First-principles data

At the SCAN level, CrFe<sub>2</sub>ZnN in #123 shows a magnetic moment per atom of 1.11 μB/atom.
At the GGA-PBEsol level, BaSrAsI in #160 (-1.6% isotropic strain within the (11-20) plane) shows an E<sub>strain</sub> of 3.613 meV/atom and a mean biaxial stress (tension positive) of -0.920 GPa.
According to DFT-LDA, SnZrCl<sub>6</sub> in #148 has an atomic volume of 25.3 Å^3/atom.
According to GGA-PBEsol, β-cristobalite aluminum phosphate in #216 has a computed electronic band gap of 5.46 eV. As measured, AlPO4 (phase not stated) has an optical gap of 8.1 eV.
At the DFT-LDA level, TeBiBr in P3m1 shows an E<sub>f</sub> of -0.60 eV atom⁻¹. When TeBiBr (P3m1) is measured, the formation enthalpy is -127.2 kJ/mol, or -0.4394 eV/atom (298 K, from decomposition vapour pressure data).
According to HSE06 hybrid DFT, thortveitite-type indium disilicate (+1% axial strain in the [001] direction) has a computed lowest direct band-gap energy E<sub>dir</sub> of 4.807 eV, an E<sub>strain</sub> of 0.596 meV/atom and a uniaxial stress (tension positive) of 1.602 GPa.
At the BLYP level, NiPtH6 in R-3 shows an atomic volume of 8.7 Å^3/atom.
At the r2SCAN meta-GGA level, NbSi<sub>2</sub>C<sub>3</sub> in #119 shows an a of 3.167 Å, a length of lattice vector c of 13.97 Å, a density of 4.390 g/cm³ and a mean nearest-neighbor separation of 1.935 Å.
At the r2SCAN meta-GGA level, ZrTe<sub>2</sub>Cl<sub>2</sub> in #12 (remark: doubtful: it includes the strain energy of another functional's geometry) shows an E<sub>f</sub> of -1.32 eV atom⁻¹.
According to PET-OMat-S (machine-learned potential), AgBi<sub>3</sub>S<sub>6</sub> in #2 (-1.6% axial strain in the [010] direction) has a lowest optical phonon frequency at Γ (imaginary shown as negative) of 32.63 1/cm.
At the r2SCAN meta-GGA level, delafossite ScCuO<sub>2</sub> in #166 (-2.4% strain along [1-100], no Poisson relaxation) shows a lowest optical phonon frequency at Γ (imaginary shown as negative) of 136.7 1/cm, a one-third of the trace of the high-frequency dielectric tensor of 5.577 and a directionally averaged long-wavelength refractive index of 2.361.
According to GGA-PBEsol, YInCu<sub>2</sub>O<sub>4</sub> in #10 has an atomic volume of 14.4 Å^3/atom.